DFT results

perovskite YTiO₃ in Pnma was studied in DFT-PBEsol, where its elastic stiffness c33 equals 305 GPa, its elastic stiffness c44 equals 69.5 GPa and its elastic stiffness c66 equals 99.8 GPa.
rutile ZnF2 in P42/mnm was studied in LAK, where its elastic stiffness c33 equals 206 GPa, its elastic stiffness c44 equals 35.8 GPa and its elastic stiffness c66 equals 78.4 GPa. In the lab, it shows a C33 of 192.2 GPa, a C44 of 39.5 GPa and a C66 of 80.7 GPa.
Within LAK, rock-salt KF is found to have an elastic stiffness c33 of 94.4 GPa, an elastic stiffness c44 of 12.2 GPa and an elastic stiffness c66 of 12.2 GPa. As measured, it has a C44 of 12.8 GPa (rock salt, single crystal).
Ca₃Al₂Si₃O₁₂ garnet was studied in vdW-DF2, where its elastic stiffness c33 equals 284 GPa, its elastic stiffness c44 equals 94.0 GPa and its elastic stiffness c66 equals 94.0 GPa. Experiment gives it a C44 of 102.9 GPa (grossular garnet, single crystal, 300 K).
Within rev-vdW-DF2, α-Al is found to have an elastic stiffness c33 of 110 GPa, an elastic stiffness c44 of 30.0 GPa and an elastic stiffness c66 of 30.0 GPa. When Al (Fm-3m) is measured, the C44 is 28 GPa (fcc, single crystal, 298 K).
Within revTPSS, MnP-type NiSi is found to have an elastic stiffness c33 of 253 GPa, an elastic stiffness c44 of 126 GPa and an elastic stiffness c66 of 150 GPa.
ulexite (NaCaB₅O₆(OH)₆·5H₂O) was studied in DFT (LDA), where its elastic stiffness c33 equals 89.1 GPa, its elastic stiffness c44 equals 25.8 GPa and its elastic stiffness c66 equals 25.3 GPa.
Within DFT-PBE, MnP-type CoP is found to have an elastic stiffness c33 of 322 GPa, an elastic stiffness c44 of 114 GPa and an elastic stiffness c66 of 115 GPa.
Within DFT (r2SCAN), chalcopyrite CuAlS₂ in I4̄2d is found to have an elastic stiffness c33 of 124 GPa, an elastic stiffness c44 of 52.9 GPa and an elastic stiffness c66 of 52.1 GPa.
smithsonite (ZnCO3) in R-3c was studied in MS2, where its elastic stiffness c33 equals 162 GPa, its elastic stiffness c44 equals 40.7 GPa and its elastic stiffness c66 equals 68.9 GPa.
Within B3LYP, cubic NaClO₃ in P2₁3 is found to have an elastic stiffness c33 of 47.4 GPa, an elastic stiffness c44 of 12.7 GPa and an elastic stiffness c66 of 12.7 GPa. In the lab, NaClO3 (P213) shows a C44 of 11.6 GPa (cubic, single crystal, 298 K).
CdI2-type CoBr₂ was studied in vdW-DF-cx, where its elastic stiffness c33 equals 26.4 GPa, its elastic stiffness c44 equals 7.5 GPa and its elastic stiffness c66 equals 12.4 GPa.
garnet-type Co₃Al₂Si₃O₁₂ was studied in r²SCAN0, where its elastic stiffness c33 equals 338 GPa, its elastic stiffness c44 equals 99.2 GPa and its elastic stiffness c66 equals 99.2 GPa.
Within r²SCAN+D3, α-WSi₂ is found to have an elastic stiffness c33 of 608 GPa, an elastic stiffness c44 of 229 GPa and an elastic stiffness c66 of 228 GPa. In the lab, WSi2 (I4/mmm) shows a C33 of 552.3 GPa, a C44 of 211.6 GPa and a C66 of 217.5 GPa.
chalcopyrite CdGeAs₂ was studied in HSE06+D3, where its elastic stiffness c33 equals 90.1 GPa, its elastic stiffness c44 equals 45.3 GPa and its elastic stiffness c66 equals 43.6 GPa. In the lab, it shows a C33 of 83.4 GPa (chalcopyrite, single crystal, 290 K, ultrasonic wave velocity), a C44 of 43.2 GPa (single crystal) and a C66 of 42.3 GPa (single crystal).
hexagonal iron phosphide (Fe₂P) in P6̄2m was studied in AM05, where its elastic stiffness c33 equals 401 GPa, its elastic stiffness c44 equals 152 GPa and its elastic stiffness c66 equals 102 GPa.
orthorhombic cadmium antimonide (CdSb) in Pbca was studied in r²SCAN+D3, where its elastic stiffness c33 equals 78.5 GPa, its elastic stiffness c44 equals 14.5 GPa and its elastic stiffness c66 equals 24.2 GPa.
Within LAK, AlTi₄N₃ MAX phase is found to have an elastic stiffness c33 of 392 GPa, an elastic stiffness c44 of 171 GPa and an elastic stiffness c66 of 162 GPa.
Within B3LYP, Eu₃Fe₅O₁₂ garnet is found to have an elastic stiffness c33 of 252 GPa, an elastic stiffness c44 of 73.5 GPa and an elastic stiffness c66 of 73.5 GPa. In the lab, Eu3Fe5O12 (Ia-3d) shows a C44 of 76.2 GPa (ultrasonic velocities).
spinel ZnCr₂S₄ was studied in DFT (LDA), where its elastic stiffness c33 equals 153 GPa, its elastic stiffness c44 equals 38.5 GPa and its elastic stiffness c66 equals 38.5 GPa.
cubic Sc2O3 in Ia-3 was studied in HSEsol, where its elastic stiffness c33 equals 303 GPa, its elastic stiffness c44 equals 98.2 GPa and its elastic stiffness c66 equals 98.2 GPa.
rock-salt HfC was studied in BLYP, where its elastic stiffness c33 equals 451 GPa, its elastic stiffness c44 equals 169 GPa and its elastic stiffness c66 equals 169 GPa. In the lab, it shows a C44 of 180 GPa (B1 NaCl, 298 K).
zinc-blende InP in F-43m was studied in BEEF-vdW, where its elastic stiffness c33 equals 84.3 GPa, its elastic stiffness c44 equals 40.3 GPa and its elastic stiffness c66 equals 40.3 GPa. Experimentally, it has a C44 of 46 GPa (single crystal, 298 K).
ZrSiO4 in I41/amd was studied in r²SCAN+D4, where its elastic stiffness c33 equals 484 GPa, its elastic stiffness c44 equals 111 GPa and its elastic stiffness c66 equals 48.9 GPa. Experimentally, ZrSiO4 (I41/amd) has a C33 of 489.6 GPa (zircon), a C44 of 113.6 GPa (zircon, single crystal, set iii of three) and a C66 of 48.5 GPa (zircon, single crystal, set iii of three).